formula; space group; system; lab value; method; volume [Å³ per atom]
K4GeCS6; P-62m, no. 189; -; -; r²SCAN; 28.3
wurtzite magnesium telluride; -; under biaxial strain of +1% in the (0001) plane; unstrained MgTe (P63mc): volume = 32.42 Å³/atom (diffraction); r²SCAN; 34.2
RuCoSi4; R-3m, no. 166; pressure: 4 GPa; -; GGA-PBEsol; 13.3
nickeline (nickel arsenide); -; -; volume = 14.07 Å³/atom (diffraction); GGA-PBEsol; 14.0
CoNi2Cu2; R-3m; -0.5% biaxial strain in the (0001) plane; -; PET-OMat-S (machine-learned potential); 11.1
Y3Ru; Pnma, no. 62; under biaxial strain of -3% in the (001) plane; -; LAK; 27.3
Fe4Co3; R3, no. 146; pressure: 5 GPa; -; GGA-PBE; 11.2
TiNbRu4IrAl3; Amm2; -; -; PET-OMat-S (machine-learned potential); 14.4
PrAu2Al2; P4/nmm, no. 129; under biaxial strain of -1.5% in the (110) plane; -; GGA-PBEsol; 19.6
Co4Pd8PbSb3; Pmm2, no. 25; -; -; GGA-PBE; 15.9
AlCu; P63/mmc, no. 194; -; AlCu (C2/m): volume = 14.03 Å³/atom (diffraction); GGA-PBE; 15.6
MgAgZnSb; F-43m; -; -; GGA-PBEsol; 19.8